Simulation summary

Mg₂PdSr (Cmcm) was studied in DFT (r2SCAN) (remark: doubtful: the k-mesh, or the interpolation on it, may be too coarse), where its a-axis length equals 4.410 angstrom, its b equals 11.32 angstrom and its lattice parameter c equals 8.124 angstrom. In the lab, it shows a = 4.364 Å (single crystal, single-crystal X-ray diffraction, on the paper's own axes).
Fe₆Ge₆Mn (P6/mmm) (+1% uniaxial strain along [11-20]) was studied in DFT (r2SCAN), where its a-axis length equals 5.012 angstrom, its lattice parameter c equals 8.095 angstrom, its density equals 7.737 g cm⁻³, its ⟨d_NN⟩ equals 2.522 angstrom, its shortest Mn–neighbor distance in the first coordination shell equals 2.737 angstrom and its longest Mn bond length in the first coordination shell equals 3.233 angstrom.
Within DFT (r2SCAN), Mo3Pt5 (Pmm2) (+3.6% uniaxial strain along [100]) is found to have an a-axis length of 4.090 angstrom, a b of 5.438 angstrom, a lattice parameter c of 5.567 angstrom, a density of 16.94 g cm⁻³, a ⟨d_NN⟩ of 2.643 angstrom and a shortest Pt–neighbor distance in the first coordination shell of 2.671 angstrom.
Ca₃Co₂O₆ (R3̄c) was studied in PBE+U, where its a-axis length equals 9.116 angstrom and its lattice parameter c equals 10.46 angstrom. In experiments on it, a = 9.079, c = 10.381 Å (K4CdCl6 type).
CY₃ (R3̄m) (at 0.5 GPa) was studied in DFT (r2SCAN), where its a-axis length equals 3.591 angstrom, its lattice parameter c equals 27.45 angstrom, its density equals 4.530 g cm⁻³, its ⟨d_NN⟩ equals 2.753 angstrom, its shortest Y–neighbor distance in the first coordination shell equals 2.474 angstrom and its longest Y bond length in the first coordination shell equals 3.834 angstrom.
AuPt₂Sr₆ (P3̄1m) (+1.2% biaxial strain in the (0001) plane) was studied in DFT (r2SCAN), where its a-axis length equals 7.620 angstrom, its lattice parameter c equals 7.073 angstrom, its density equals 5.196 g cm⁻³, its ⟨d_NN⟩ equals 3.042 angstrom, its shortest Sr–neighbor distance in the first coordination shell equals 3.023 angstrom and its longest Sr bond length in the first coordination shell equals 3.189 angstrom.
SrAgO2 (P4/mmm) was studied in DFT (r2SCAN), where its a-axis length equals 4.202 angstrom, its lattice parameter c equals 3.367 angstrom, its density equals 6.355 g cm⁻³ and its ⟨d_NN⟩ equals 2.249 angstrom.
nickel(II) telluride (I4/m) was studied in DFT (r2SCAN), where its a-axis length equals 9.201 angstrom, its lattice parameter c equals 3.783 angstrom, its density equals 7.727 g cm⁻³ and its ⟨d_NN⟩ equals 2.548 angstrom. Experiment gives NiTe (imgreite, P63/mmc) a density of 8.47 g/cm³ (calculated from X-ray cell).
Within DFT (r2SCAN), TlZr₅ (Cmmm) is found to have an a-axis length of 4.461 angstrom, a b of 13.93 angstrom, a lattice parameter c of 4.416 angstrom, a density of 7.995 g cm⁻³, a ⟨d_NN⟩ of 3.139 angstrom and a closest interatomic contact involving thallium of 3.139 angstrom.
Within HSE06+D3, C4H8I4Sn (P-421c) (+1.5% biaxial strain in the (110) plane) is found to have an a-axis length of 9.545 angstrom, a lattice parameter c of 7.503 angstrom, a density of 3.316 g cm⁻³, a ⟨d_NN⟩ of 1.397 angstrom, a shortest H–neighbor distance in the first coordination shell of 1.087 angstrom and a longest H bond length in the first coordination shell of 1.089 angstrom. When unstrained C4H8I4Sn (P-421c) is measured, a = 9.402, c = 7.405 Å (298 K, diffraction).
Within DFT (r2SCAN), C₈Nb₃Si₅ (P3m1) (at 2 GPa) is found to have an a-axis length of 3.173 angstrom, a lattice parameter c of 21.52 angstrom, a density of 4.560 g cm⁻³, a ⟨d_NN⟩ of 1.931 angstrom, a shortest Nb–neighbor distance in the first coordination shell of 2.024 angstrom and a longest Nb bond length in the first coordination shell of 2.205 angstrom.
Within DFT-PBEsol, fergusonite LuNbO4 (C2/c) (+3% biaxial strain in the (001) plane) is found to have an a-axis length of 7.150 angstrom, a b of 11.10 angstrom, a lattice parameter c of 5.061 angstrom, a density of 7.675 g cm⁻³, a ⟨d_NN⟩ of 1.931 angstrom and a shortest Lu–neighbor distance in the first coordination shell of 2.270 angstrom. Experimentally, LuNbO4 (C2/c) has a = 6.981, b = 10.827, c = 5.041 Å (single crystal, single-crystal X-ray diffraction, on the paper's own axes).
Ba2Fe2OSe2F2 (I4/mmm) was studied in DFT (r2SCAN), where its a-axis length equals 4.173 angstrom, its lattice parameter c equals 19.73 angstrom, its density equals 5.781 g cm⁻³ and its ⟨d_NN⟩ equals 2.466 angstrom. In the lab, it shows a = 4.195, c = 19.522 Å (293 K, diffraction).
Mn3Fe3Pt2Ni2 (P4mm) was studied in DFT-PBEsol, where its a-axis length equals 2.719 angstrom, its lattice parameter c equals 16.54 angstrom, its density equals 11.41 g cm⁻³ and its ⟨d_NN⟩ equals 2.487 angstrom.
Within DFT (r2SCAN), Sr2CuF6 (Cmce) (+1% uniaxial strain along [100]) is found to have an a-axis length of 16.59 angstrom, a b of 5.701 angstrom, a lattice parameter c of 5.699 angstrom, a density of 4.345 g cm⁻³, a ⟨d_NN⟩ of 2.153 angstrom and a shortest Cu–neighbor distance in the first coordination shell of 1.896 angstrom. In the lab, Sr2CuF6 (Cmce) shows a = 16.446, b = 5.708, c = 5.708 Å (diffraction, on the paper's own axes). In the lab, unstrained Sr2CuF6 (P-4b2) shows a density of 4.29 g/cm³ (powder, direct density measurement).
Within DFT (r2SCAN), Pd4Cd3Al (I4/mmm) is found to have an a-axis length of 4.291 angstrom, a density of 10.08 g cm⁻³ and a ⟨d_NN⟩ of 2.742 angstrom.
gurimite (barium orthovanadate) (+2% biaxial strain in the (0001) plane) was studied in hybrid DFT (HSE06), where its a-axis length equals 5.925 angstrom, its lattice parameter c equals 20.97 angstrom, its density equals 5.016 g cm⁻³, its ⟨d_NN⟩ equals 1.918 angstrom, its shortest V–neighbor distance in the first coordination shell equals 1.683 angstrom and its longest V bond length in the first coordination shell equals 1.715 angstrom. Measurements on unstrained Ba3V2O8 (R-3m) find a density of 5.14 g/cm³. Measurements on unstrained Ba3V2O8 (R-3m) find a = 5.781, c = 21.289 Å (powder X-ray diffraction).
Ge₂NiPd₂W (P4̄m2) (at 6 GPa) was studied in DFT (r2SCAN), where its a-axis length equals 3.593 angstrom, its lattice parameter c equals 6.710 angstrom, its density equals 11.51 g cm⁻³, its ⟨d_NN⟩ equals 2.466 angstrom, its shortest Ni–neighbor distance in the first coordination shell equals 2.526 angstrom and its longest Ni bond length in the first coordination shell equals 2.541 angstrom.
Within hybrid DFT (HSE06), Cl₅Fr₄IK₂ (P3̄m1) (at 2 GPa) is found to have an a-axis length of 4.743 angstrom, a lattice parameter c of 23.86 angstrom, a density of 4.552 g cm⁻³, a ⟨d_NN⟩ of 3.342 angstrom, a shortest Fr–neighbor distance in the first coordination shell of 3.440 angstrom and a longest Fr bond length in the first coordination shell of 3.445 angstrom.
Within DFT (r2SCAN), Mo5Ge3 (I4/mcm) (-0.75% uniaxial strain along [001]) is found to have an a-axis length of 9.865 angstrom, a lattice parameter c of 4.921 angstrom, a density of 9.675 g cm⁻³, a ⟨d_NN⟩ of 2.552 angstrom, a shortest Ge–neighbor distance in the first coordination shell of 2.461 angstrom and a longest Ge bond length in the first coordination shell of 2.804 angstrom. Experiment gives unstrained Mo5Ge3 (I4/mcm) a = 9.845, c = 4.965 Å (single crystal, single-crystal diffraction).
Within DFT-PBEsol, CoO₆Sr₂U (Fm3̄m) is found to have an a-axis length of 8.130 angstrom, a density of 7.023 g cm⁻³ and a ⟨d_NN⟩ of 2.179 angstrom.
Cu₂In₃Ti₃ (P6̄2m) (-0.8% biaxial strain in the (0001) plane) was studied in DFT-PBEsol, where its a-axis length equals 7.076 angstrom, its lattice parameter c equals 3.088 angstrom, its density equals 7.628 g cm⁻³, its ⟨d_NN⟩ equals 2.676 angstrom, its shortest Ti–neighbor distance in the first coordination shell equals 2.639 angstrom and its longest Ti bond length in the first coordination shell equals 3.088 angstrom.
Within hybrid DFT (HSE06), Cs2TaOBr5 (I4mm) (at 1.5 GPa) is found to have an a-axis length of 7.296 angstrom, a lattice parameter c of 10.91 angstrom, a density of 4.933 g cm⁻³, a ⟨d_NN⟩ of 2.643 angstrom, a shortest Ta–neighbor distance in the first coordination shell of 1.733 angstrom and a longest Ta bond length in the first coordination shell of 1.733 angstrom.
silver metasilicate (P2₁2₁2₁) was studied in DFT (r2SCAN), where its a-axis length equals 4.550 angstrom, its b equals 6.983 angstrom, its lattice parameter c equals 10.15 angstrom, its density equals 6.010 g cm⁻³, its ⟨d_NN⟩ equals 1.821 angstrom and its shortest Ag–neighbor distance in the first coordination shell equals 2.145 angstrom. As measured, it has a = 4.527, b = 7.108, c = 9.959 Å (diffraction, on the paper's own axes) and a density of 6.07 g/cm³ (orthorhombic).
BPd₃Yb (Pm3̄m) was studied in DFT-PBEsol (remark: doubtful), where its a-axis length equals 4.204 angstrom and its ⟨d_NN⟩ equals 2.276 angstrom. Experimentally, it has a = 4.088 Å (diffraction).
Cr3Se4 (R-3) was studied in DFT (r2SCAN), where its a-axis length equals 9.303 angstrom, its lattice parameter c equals 10.63 angstrom, its density equals 5.898 g cm⁻³ and its ⟨d_NN⟩ equals 2.404 angstrom. Experiment gives Cr3Se4 (monoclinic, NiAs-related, C2/m) a density of 5.818 g/cm³ (X-ray density, X-ray diffraction).
O₆ThTiZr (Cm) (+0.8% uniaxial strain along [100]) was studied in hybrid DFT (HSE06), where its a-axis length equals 10.34 angstrom, its b equals 3.882 angstrom, its lattice parameter c equals 7.135 angstrom, its density equals 6.268 g cm⁻³, its ⟨d_NN⟩ equals 1.994 angstrom and its shortest Th–neighbor distance in the first coordination shell equals 2.310 angstrom.
As₂AuIn (C2/m) was studied in DFT (r2SCAN), where its a-axis length equals 11.57 angstrom, its b equals 3.685 angstrom, its lattice parameter c equals 4.394 angstrom, its density equals 8.560 g cm⁻³, its ⟨d_NN⟩ equals 2.591 angstrom and its β angle of the conventional unit cell equals 107.1 degrees.
BaFeCoO6 (P312) (at 1.5 GPa) was studied in DFT-PBEsol, where its a-axis length equals 4.862 angstrom, its lattice parameter c equals 5.680 angstrom, its density equals 4.971 g cm⁻³, its ⟨d_NN⟩ equals 1.911 angstrom and its mean distance between the cobalt site and the 6 closest atoms equals 1.824 angstrom.
Within r2SCAN+D3(BJ), HfSe₆SnTa (P3m1) is found to have an a-axis length of 3.691 angstrom, a lattice parameter c of 18.65 angstrom, a density of 7.184 g cm⁻³ and a ⟨d_NN⟩ of 2.653 angstrom.
Ga₅La₃O₁₄Sn (P321) (-1% biaxial strain in the (0001) plane) was studied in hybrid DFT (HSE06), where its a-axis length equals 8.198 angstrom, its lattice parameter c equals 5.202 angstrom, its density equals 6.077 g cm⁻³, its ⟨d_NN⟩ equals 1.922 angstrom, its shortest Ga–neighbor distance in the first coordination shell equals 1.805 angstrom and its longest Ga bond length in the first coordination shell equals 1.864 angstrom. Experiment gives unstrained Ga5La3O14Sn (P321) a = 8.251, c = 5.146 Å (structure refinement).
Within DFT-PBEsol, FeKSe₂ (C2/c) is found to have an a-axis length of 7.116 angstrom, a b of 11.52 angstrom, a lattice parameter c of 5.421 angstrom, a density of 4.097 g cm⁻³, a ⟨d_NN⟩ of 2.565 angstrom and a β angle of the conventional unit cell of 112.7 degrees.